Calculated properties

* TiVMnCo (space group P4mm), (110) slab, 6.2 Å film: PBE work function 4.45 eV
* NbSiC2, slab cut parallel to the (11-20) plane, about 8 Å thick, with Ta for the outermost Nb: r²SCAN work function 4.14 eV
* Ag (space group R-3m), (11-20) slab, 4.3 Å film: r²SCAN (remark: doubtful) work function 4.27 eV; vs experiment: Ag (Fm-3m): work function = 4.52 eV
* LuAl3 (space group P63/mmc), (0001) slab, 6.9 Å film: r²SCAN work function 3.83 eV
* AlCu (space group R-3m), (10-10) slab, 7.1 Å film: PBE+rVV10L work function 4.32 eV
* ordered MnGa0.5Al0.5 (space group Pmmm), (110) slab, 6.5 Å film: r²SCAN work function 4.65 eV
* HfPtSi2 (space group Pmc21), (010) surface, 6.8 Å film: r²SCAN work function 3.46 eV
* CoNi3Si4 (space group P21/m), (100) slab, 7.7 Å film: PBE work function 5.02 eV
* alpha-Ta2C (space group P-3m1), (10-10) slab, 8.0 Å film: PBEsol work function 3.78 eV
* γ-TiCu, (100) slab, 4.6 Å film: PBE work function 3.66 eV
* ReSSe (space group R3m), ultrathin sheet, 1 layer: LDA (remark: doubtful) work function 4.44 eV
* TaWGe2Si2 (space group Amm2), (010) slab, 4.6 Å film: PBEsol work function 4.52 eV
* MoGeSi (space group I4mm), (110) surface, 6.9 Å film: BLYP work function 3.83 eV
* AgCuSn, slab cut parallel to the (001) plane, about 13 Å thick, with Au for the outermost Sn: PBEsol (remark: doubtful) work function 4.58 eV
* alpha-ZrSi, (001) slab, 10.6 Å film: BLYP work function 3.17 eV
* RuNi (space group P4/mmm), (101) slab, 6.4 Å film: PBEsol work function 5.15 eV
* TiRe, slab cut parallel to the (010) plane, about 9 Å thick ({110} on the underlying cubic axes): PBE work function 4.78 eV
* PdNiGaAs (space group Pmn21), (010) slab, 16.9 Å film: PBEsol work function 4.90 eV
* TiNbO4 (space group Cmmm), (100) slab, 9.9 Å film: PBEsol work function 4.78 eV
* WMo3N2 (space group Imm2), (100) surface, 4.2 Å film: r2SCAN+rVV10 work function 3.90 eV
* NiCu2 (space group Fm-3m), (111) surface, 6.3 Å film: WC (remark: doubtful) work function 4.63 eV
* GaSe, Zn_Ga in a sheet, 1 in 18: PBE (remark: doubtful) work function 5.46 eV
* CoAl, slab cut parallel to the (110) plane, about 8 Å thick: RPBE work function 4.75 eV
* HfNb2TiC4 (space group C2/m), (010) surface, 6.3 Å film: PBEsol work function 3.88 eV
* HfIn (space group Pnma), (010) slab, 8.2 Å film: PBE work function 4.22 eV
* ordered Nb0.5Ta0.5O2 (space group Cm), ultrathin sheet, 2 layers: PBE+D3(BJ) work function 6.88 eV
* MoAl5 (space group P6322), (10-10) surface, 8.5 Å film: r²SCAN work function 4.13 eV
* β-MoSi2 (space group P6222), (0001) surface, 6.6 Å film: r²SCAN work function 4.14 eV; vs experiment: MoSi2 (I4/mmm): work function = 4.73 eV
* NiAs-type SnCu (space group P63/mmc), (10-10) surface, 7.1 Å film: LDA (remark: doubtful) work function 4.28 eV
* RuCuAl4 (space group P4/nmm), (100) surface, 4.1 Å film: r2SCAN+SOC work function 4.44 eV
* CoAg (space group P-6m2), (11-20) slab, 5.3 Å film: LDA work function 4.39 eV
* 1T-TaS2 (space group P-3m1), sheet, 3 layers: r²SCAN work function 5.16 eV; vs experiment: TaS2 (P-3m1): work function = 5.2 eV